Simulation summary

CrTiBa2O6 in P4/mmm, #123; DFT-PBE; heat of formation: -2.72 eV/atom
PbZrBa2O6 in P4/mmm, #123, ε_[001] = -1%, uniaxial; SevenNet-0 (machine-learned potential); atomic volume: 15.8 Å³ per atom
SnCrO3 in R3, #146; RPBE+U (remark: not the ground state); near-Fermi-level density of states (DOS, window half-width ≈ 0.2 eV): 0.441 states/eV per atom; highest spin magnetic moment among all atomic sites: 2.832 μ_B
PNbAs2I2 in Imm2; PET-OMAD-S (machine-learned potential); heat of formation: -0.11 eV/atom
AgCu2In in F-43m; PET-OMat-S (machine-learned potential); atomic volume: 15.9 Å³ per atom
Ru2ScNaO6 in I-42m, #121; SevenNet-l3i5 (machine-learned potential); min. optical phonon freq. at Γ (imag. as negative): -227.2 cm-1
Ti2PbBaO6 in Pmm2, #25; DFT-PBE (remark: without LO-TO splitting); maximum zone-center phonon frequency (no LO-TO splitting): 713 cm-1
Al8C4S3O in R3m, +1% biaxial strain in the (0001) plane; GLLB-SC; calculated E_g: 1.55 eV
ZnCuMgO3 in P3m1, #156; DFT-PBEsol; compression modulus: 137 GPa
Ga3V3N8 in P-6; SevenNet-0 (machine-learned potential); VRH shear modulus G: 22.66 GPa; Hill Young's modulus E_H: 63.86 GPa; c11: 139.8 GPa; c12: 107.8 GPa; c13: 88.33 GPa; c33: 211.3 GPa
ordered Mg0.5Zn0.5O in P-4m2, #115, +4.5% shear deformation between [100] and [001]; DFT-PBE; nearest-neighbor distance averaged over all atoms: 1.986 Å; shortest center-to-vertex distance in the Mg coordination polyhedron: 1.976 Å; d_max from Mg to its first coordination shell: 1.995 Å
PdCoTe4 in P2/m, #10, (001) plane strained biaxially by -1.6%; DFT-PBE; near-Fermi-level density of states (DOS, window half-width ≈ 0.2 eV): 0.401 states/eV per atom
SnTiCa2O6 in R3m, #160; DFT-PBE; heat of formation: -2.55 eV/atom
ordered W0.25Mo0.75C in P63/mmc, #194, (0001) plane strained biaxially by +2.4%; AM05; calculated E_g: 0.00 eV
monoclinic HfO2 in P21/c, +5.4% shear strain between [100] and [010]; DFT-PBE; nearest-neighbor distance averaged over all atoms: 2.072 Å; shortest center-to-vertex distance in the Hf coordination polyhedron: 2.008 Å; d_max from Hf to its first coordination shell: 2.318 Å
Cs2SiF6 in Fm-3m, #225; PBE+D3; atomic volume: 19.5 Å³ per atom [lab value: volume 19.52 Å³/atom (diffraction)]
PtIrTa5Nb in Pmm2, #25; DFT-PBE; near-Fermi-level density of states (DOS, window half-width ≈ 0.2 eV): 0.732 states/eV per atom
NiAgW2 in Pmmm, #47; DFT-PBE; calculated E_g: 0.00 eV
ordered Hf0.25Zr0.75O2 in Pmm2, #25, under biaxial strain of +1.6% in the (100) plane, other dimensions fixed; DFT-PBE; calculated smallest direct gap: 4.170 eV
Pt7TiSi5Ge3 in Pm, #6, ε_[100] = +1.5%, uniaxial; DFT-PBEsol; near-Fermi-level density of states (DOS, window half-width ≈ 0.4 eV): 0.410 states/eV per atom; strain energy per atom: 1.350 meV per atom; σ_uniaxial (tensile > 0): 1.919 GPa
CdZnS2 in R3m; DFT-PBEsol; electron effective mass: 0.14 m0
ZrPtS2Se2, sheet; DFT-r2SCAN (remark: doubtful); EA: 4.89 eV
ReMoS3Te in P3m1, #156, pressure: 2 GPa; PBE+D3(BJ); calculated E_g: 0.00 eV
Cr2V in P-3m1, #164; DFT-PBEsol; atomic volume: 12.0 Å³ per atom
C40 MoSi2, (0001) plane strained biaxially by +2.4%; DFT-PBEsol; atomic volume: 13.7 Å³ per atom [lab value: unstrained MoSi2 (I4/mmm): volume 13.42 Å³/atom (diffraction)]
NiCoFe2 in I-4m2, #119, ε_[110] = -1.2%, uniaxial; PET-OMat-S (machine-learned potential); atomic volume: 11.2 Å³ per atom
α-Li3N, (0001) plane strained biaxially by +0.5%; HSE06@PBE; calculated smallest direct gap: 2.291 eV
AlIn2ScO6 in R3, #146, ε_[0001] = +1%, uniaxial; DFT-PBEsol; calculated E_g: 2.60 eV
InSc2N3 in P-3m1, #164; DFT-PBEsol; atomic volume: 11.6 Å³ per atom
ABW-type AlCsSiO4, +1.2% shear deformation between [010] and [001]; DFT-HSE06; calculated smallest direct gap: 6.442 eV
ordered W0.5Mo0.5O3 in P4mm, #99; PET-OMAD-S (machine-learned potential); atomic volume: 13.9 Å³ per atom
ordered In0.8Ga0.2Sb in Imm2, #44, +1.2% shear deformation between [010] and [100]; PET-MAD-S 1.6 (machine-learned potential); strain energy per atom: 0.200 meV per atom; shear stress σ_s: 0.164 GPa